Calculated properties

According to DFT-r2SCAN, Sc5Ni2PtIn2 (P4/mbm) has a D(E_F) of 0.64 per eV per atom. At the DFT-r2SCAN level, potassium scandium fluoride (KSc₂F₇) (Cmmm) shows an elastic tensor component C44 of 18.0 GPa, an elastic tensor component C55 of 22.9 GPa and an elastic tensor component C66 of 33.5 GPa. At the DFT-HSE06 level, BiGaCr2S6 (P21/m) shows a calculated smallest valence-to-conduction band separation at the same k-point of 2.13 eV and a calculated E_g (with SOC) of 1.77 eV. At the DFT-r2SCAN level, intermetallic Y₃AgAu (Cmcm) shows a number of electrons per f.u. not assigned to any atom of 0.20. According to DFT-r2SCAN, potassium sodium protactinium sulfide (KNaPa₂S₅) (I4/mcm) has a ΔE_f of -1.77 eV/atom. According to DFT-r2SCAN, intermetallic NiCuZn₂ (P4/mmm) has an absorption cross section per unit volume of a small sphere in water from 400 to 700 nm of 19 μm²/μm³ and an absorption cross section per unit volume of a small sphere in water from 700 to 1350 nm of 6.5 μm²/μm³. At the r²SCAN with spin–orbit coupling level, stannite Cu₂CdSiTe₄ shows a spin-orbit splitting energy Δ_0 of the valence band of 0.50 eV, a SOC-induced valence-band spin splitting of 2 meV, a valence-band spin-splitting coefficient α of 0.16 eV Å, a conduction-electron spin splitting of 27 meV and a coefficient α of the linear-in-k spin splitting in the conduction band of 0.61 eV Å. Measurements on Ca7Ge6 (Pnma) find a volume of 25.75 Å³/atom (diffraction). At the DFT-r2SCAN level, calcium germanide (Ca₇Ge₆) (Pnma) shows a V/N of 25.6 Å3/atom. According to r²SCAN+rVV10, La₅SiBi₂ (Pnma) has a shortest La–Si distance of 3.00 Å and a shortest La–Bi distance of 3.37 Å. At the DFT-r2SCAN level, intermetallic MgMn₂Ni₉ (P4/mmm) shows a Bader partial charge averaged over Mg sites of 1.59 e, a Bader partial charge averaged over Mn sites of 0.68 e and a Bader partial charge averaged over Ni sites of -0.33 e. At the r²SCAN shifted to the HSE06 gap level, ScAs₃O₉ (Cc) shows a long-wavelength refractive index of 1.71, a high-frequency dielectric constant of 2.93, a n at 589 nm of 1.73, a birefringence in the long-wavelength limit of 0.026, an optical birefringence at 589 nm of 0.027 and an Abbe value of 44. According to r²SCAN+rVV10, protactinium tantalum chloride (PaTa₆Cl₁₈) (R3̄) has a rigidity modulus of 15.4 GPa, a modulus of elasticity of 36.7 GPa, a ν of 0.19, a mass per unit volume of 5.11 g/cm3, a modulus of hydrostatic compression of 19.7 GPa and a universal anisotropy of 1.0. At the DFT-r2SCAN level, 6R-CaGe₂ (R3̄m) shows a shortest Ge–Ge bond length of 2.53 Å and a shortest Ca–Ge distance of 3.02 Å. At the GW (G0W0@r²SCAN) level, yttrium aluminum nitride (YAl₇N₈) (Cm) shows a Z(VBM) of 0.79, a quasiparticle renormalization factor Z at the CBM of 0.83 and a calculated E_g (with SOC) of 5.04 eV. At the r²SCAN+rVV10 shifted to the HSE06 gap level, indium aluminum chromium telluride (In₂AlCrTe₆) (C2/c) shows a calculated E_onset − E_g of 0.23 eV, a direct absorption onset at α = 10 μm⁻¹ of 1.39 eV, an absorption coefficient at 589 nm from direct transitions of 26 per μm and a limiting efficiency of a 0.5-micrometre-thick solar cell based on the direct absorption spectrum of 17.3 %. At the r²SCAN+rVV10 level, C₁₀H₁₄O₂ (Cc) shows an electron effective mass of 13.00 m₀.